Simulation summary

the Ti-W-Al compound TiWAl₆ (space group P4/mmm, No. 123) was studied in PBEsol (remark: doubtful: it includes the strain energy of another functional's geometry), where its formation energy equals -0.28 eV/atom.

Within revTPSS, Nb₂Si₃C₅ (space group R3m, No. 160) (uniaxial ε_[0001] = +2%, ε⊥ = 0) is found to have a density of states within about 0.2 eV of the Fermi level of 0.386 states/eV per atom.

awaruite (FeNi₃) (under 7.5 GPa) was studied in r2SCAN, where its volume equals 10.5 Å³/atom. As measured, FeNi3 (Pm-3m) at ambient pressure has a volume of 11.14 Å³/atom (diffraction).

Within GFN1-xTB (tight binding), a 2D sheet of ordered W₀.₅Mo₀.₅S₂ (uniaxially strained by +2% along a shortest lattice vector, transverse dimensions unchanged) is found to have an energy relative to the unstrained cell of 3.645 meV/atom and a uniaxial stress, positive in tension of 1.873 N/m.